| Formula | Space group | Case | Theory | Result | experimental value |
|---|---|---|---|---|---|
| MgH2MoO5 | P-1 | - | PBE | lattice constant a 5.743 Å; lattice constant b 5.866 Å; lattice constant c 6.999 Å; density 3.050 g/cm³; mean distance to the nearest neighbour 1.542 Å; shortest distance from Mg to its first shell of neighbours 2.061 Å | a = 5.662, b = 5.861, c = 6.869 Å (diffraction, on the paper's own axes) |
| SnGe | F-43m, No. 216 | at 4.5 GPa | PBE | lattice constant a 6.044 Å; density 5.758 g/cm³; mean distance to the nearest neighbour 2.617 Å; shortest distance from Sn to its first shell of neighbours 2.617 Å; longest distance from Sn to its first shell of neighbours 2.617 Å; change in volume -7.854 % | - |
| lead(II) oxide (PbO) | Pmn21, No. 31 | -0.75% biaxial strain in the (010) plane | rev-vdW-DF2 | lattice constant a 3.502 Å; lattice constant b 6.089 Å; lattice constant c 3.543 Å; density 9.811 g/cm³; mean distance to the nearest neighbour 2.251 Å; shortest distance from O to its first shell of neighbours 2.251 Å | unstrained PbO (phase not stated): density = 9.25 g/cm³ (powder) |
| ZrSiO4 | I41/amd | -1.5% biaxial strain in the (001) plane | PBEsol | lattice constant a 6.519 Å; lattice constant c 6.049 Å; density 4.737 g/cm³; mean distance to the nearest neighbour 1.705 Å; shortest distance from O to its first shell of neighbours 1.628 Å; longest distance from O to its first shell of neighbours 1.628 Å | ZrSiO4 (zircon, I41/amd): a = 6.604, c = 5.979 Å (powder, synthetic, undoped, X-ray diffraction); unstrained ZrSiO4 (zircon, I41/amd): density = 4.68 g/cm³ (298 K, approximate) |
| calcium pyrotantalate (Ca2Ta2O7) | Fd-3m, No. 227 | +1.5% biaxial strain in the (111) plane | PBEsol | lattice constant a 10.50 Å; density 6.358 g/cm³; mean distance to the nearest neighbour 2.057 Å; shortest distance from O to its first shell of neighbours 1.968 Å; longest distance from O to its first shell of neighbours 2.280 Å; strain normal to the (111) plane -0.787 % | unstrained Ca2Ta2O7 (pyrochlore, Fd-3m): a = 10.42 Å |
| Mo3WS8 | P-6m2, No. 187 | +2% biaxial strain in the (0001) plane | PBE+D3(BJ) | lattice constant a 3.214 Å; lattice constant c 24.05 Å; density 5.622 g/cm³; mean distance to the nearest neighbour 2.416 Å; shortest distance from Mo to its first shell of neighbours 2.414 Å; longest distance from Mo to its first shell of neighbours 2.414 Å | - |
| B20 nickel monosilicide | - | - | PBE | lattice constant a 4.523 Å; density 6.230 g/cm³; mean distance to the nearest neighbour 2.369 Å; shortest distance from Si to its first shell of neighbours 2.369 Å; longest distance from Si to its first shell of neighbours 2.452 Å | NiSi (B31 (MnP type), Pnma): density = 5.86 g/cm³ |
| GaInO3 | Cm, No. 8 | - | PBE | lattice constant a 12.88 Å; lattice constant b 3.272 Å; lattice constant c 6.133 Å; density 6.092 g/cm³; mean distance to the nearest neighbour 1.963 Å; β of the conventional cell 101.3 ° | - |
| W3Nb2Ta | Pm, No. 6 | - | r2SCAN | lattice constant a 3.223 Å; lattice constant b 4.571 Å; lattice constant c 7.045 Å; density 15.09 g/cm³; mean distance to the nearest neighbour 2.753 Å | - |
| CoSi | Pmmn | - | PBEsol | lattice constant a 2.705 Å; lattice constant b 3.393 Å; lattice constant c 4.742 Å; density 6.640 g/cm³; mean distance to the nearest neighbour 2.322 Å; shortest distance from Co to another atom 2.322 Å | CoSi (cubic, P213): density = 6.6 g/cm³ |
| NiPtGe2 | Pmc21, No. 26 | -0.5% uniaxial strain along [100] | PBE | lattice constant a 3.580 Å; lattice constant b 6.070 Å; lattice constant c 5.620 Å; density 10.85 g/cm³; mean distance to the nearest neighbour 2.426 Å; shortest distance from Pt to its first shell of neighbours 2.470 Å | - |
| Li4AuCuSb2 | R3m | +1% biaxial strain in the (0001) plane | PBEsol | lattice constant a 4.558 Å; lattice constant c 22.02 Å; density 6.688 g/cm³; mean distance to the nearest neighbour 2.724 Å; shortest distance from Li to its first shell of neighbours 2.697 Å; longest distance from Li to its first shell of neighbours 3.268 Å | - |
| SnSiGe2 | P3m1, No. 156 | P3m1 order with 33% unlike pairs | PBEsol | lattice constant a 4.122 Å; lattice constant c 20.20 Å; density 4.895 g/cm³; mean distance to the nearest neighbour 2.470 Å | - |
| Ga4Zn3Co7 | R3, No. 146 | - | PBE | lattice constant a 10.94 Å; lattice constant c 5.023 Å | - |
| W2SSe3 | P3m1 | - | r2SCAN+D3(BJ) | lattice constant a 3.263 Å; lattice constant c 12.91 Å; density 8.881 g/cm³; mean distance to the nearest neighbour 2.488 Å; shortest distance from W to its first shell of neighbours 2.419 Å; longest distance from W to its first shell of neighbours 2.529 Å | - |
| Sc2Al | P63/mmc | - | r2SCAN | lattice constant a 4.890 Å; lattice constant c 6.174 Å; density 3.037 g/cm³; mean distance to the nearest neighbour 2.911 Å | a = 4.888, c = 6.166 Å (Ni2In type, powder, X-ray diffraction) |
| Ge2ZrTiO6 | P4/mmm, No. 123 | - | LDA | lattice constant a 3.964 Å; lattice constant c 7.838 Å; density 5.127 g/cm³; mean distance to the nearest neighbour 2.081 Å | - |
| Sn2ScNaO6 | I-42m, No. 121 | - | PBE | lattice constant a 5.540 Å; lattice constant c 8.129 Å; density 5.344 g/cm³; mean distance to the nearest neighbour 2.132 Å | - |
| SnTi2Pb3O9 | Pm, No. 6 | +2.25% biaxial strain in the (001) plane | r2SCAN | lattice constant a 5.867 Å; lattice constant b 4.063 Å; lattice constant c 8.808 Å; density 8.056 g/cm³; mean distance to the nearest neighbour 2.032 Å; shortest distance from Ti to its first shell of neighbours 1.778 Å | - |
| ZnCd2Se3 | I-4m2, No. 119 | -3% biaxial strain in the (001) plane | PBE | lattice constant a 4.131 Å; lattice constant c 18.96 Å; density 5.410 g/cm³; mean distance to the nearest neighbour 2.574 Å; shortest distance from Cd to its first shell of neighbours 2.655 Å; longest distance from Cd to its first shell of neighbours 2.661 Å | - |
| NbZr4HfN6 | Cm, No. 8 | +1.5% biaxial strain in the (001) plane | r2SCAN | lattice constant a 16.91 Å; lattice constant b 3.262 Å; lattice constant c 5.533 Å; density 8.314 g/cm³; mean distance to the nearest neighbour 2.248 Å; shortest distance from Nb to its first shell of neighbours 2.258 Å | - |
| NiFeO2 | C2/m, No. 12 | -0.5% uniaxial strain along [010] | PBEsol | lattice constant a 5.355 Å; lattice constant b 2.827 Å; lattice constant c 4.997 Å; density 6.715 g/cm³; mean distance to the nearest neighbour 2.061 Å; shortest distance from O to its first shell of neighbours 2.054 Å | - |
| KGeAsCl2 | P-6m2, No. 187 | at 4.5 GPa | PBE | lattice constant a 4.250 Å; lattice constant c 8.466 Å; density 3.230 g/cm³; mean distance to the nearest neighbour 2.590 Å; shortest distance from As to its first shell of neighbours 2.454 Å; longest distance from As to its first shell of neighbours 2.454 Å | - |
| scandium tantalate (ScTaO4) | I-4m2, No. 119 | - | PBEsol | lattice constant a 3.925 Å; lattice constant c 10.22 Å; density 6.117 g/cm³; mean distance to the nearest neighbour 1.991 Å | - |